DFT results

DFT (r2SCAN) run on K₂Nb₅O₈ (P4/mmm, #123) finished: ΔEf = -2.38 eV/atom
DFT (r2SCAN) run on (100)-oriented Er₁₀ZrCoNi₇Bi₁₁ surface (P1, #1) (remark: on the first side of (100), C next to Ni, H to Er and Ni) finished: DFT-r2SCAN reaction barrier for CH₄ dissociation from the adsorbed molecular precursor = 0.59 eV, activation barrier Ea for dissociative adsorption of CH₄(g) calculated with the r2SCAN functional = 0.37 eV, CH₄ dissociated-state energy with the fragments next to each other (r2SCAN meta-GGA) = 0.03 eV, r2SCAN TS energy for CH₄ dissociation relative to the gas-phase molecule and clean surface = 0.37 eV
r2SCAN+rVV10 run on AgIn₅Se₈ (Pmma, #51) finished: atomic volume = 26.2 Å^3/atom; vs expt.: AgIn5Se8 (P-42m): volume 27.86 Å³/atom (diffraction)
DFT (PBEsol) run on YBO3 (R-3c) finished: ΔEf = -3.15 eV/atom
r2SCAN+rVV10 run on (100)-oriented AgCuAl₂Te₄ surface (I-4, #82) finished: surface formation energy = 0.74 J m⁻²
the study of a defect in DD-RSH-CAM (on r2SCAN's structures) run on monoclinic Y₂O₃ (C2/m, #12), V_O finished: EC − ED of the anion vacancy (DD-RSH-CAM) = 1.75 eV, defect acceptor ionization energy EA − EV from DD-RSH-CAM = 6.09 eV, deepest defect level from the nearest band edge (DD-RSH-CAM) = 2.32 eV
DFT (r2SCAN) run on (001)-oriented Cs₂NiPt₃Ge₄ surface (I2₁2₁2₁, #24), NM calculation finished: surface formation energy = 0.35 J m⁻²
DFT (r2SCAN) run on Mg₁₁CdSb₆N₁₈ (P1, #1) finished: net spin moment = 0.00 μB per atom